First-principles data

## Zn$_{18}$Ta$_{5}$ (P4/mmm, No. 123), pH: 14
a Pourbaix diagram (r²SCAN, with tabulated energies of ions and oxides) results
Pourbaix decomposition energy at pH 14 and 0 V: 1.63 eV/atom
fraction of atoms, not counting oxygen and hydrogen, that pass into solution or the gas phase at pH 14 and a potential of 0 V: 100 %
Pilling–Bedworth ratio for the O-containing solids formed at pH 14 and 0 V: 0.0